Simulation summary

Cu2ZnSnSe4 [I-42m], Mo substituting for Sn, 1 in 5 by r2SCAN → computed widest band gap in the vicinity of the Fermi level 0.209 eV, computed HOMO-LUMO energy gap ΔEHL 0.209 eV; vs measured: undoped Cu2ZnSnSe4 (I-4): band gap 1.0 eV
LiBaP [P63/mmc], neutral F at an interstitial site, supercell of 24 atoms by optPBE-vdW (remark: doubtful: the moment doesn't fit the electron count, so bands are partly filled on this k-mesh) → computed widest band gap in the vicinity of the Fermi level 1.095 eV, computed HOMO-LUMO energy gap ΔEHL 0.000 eV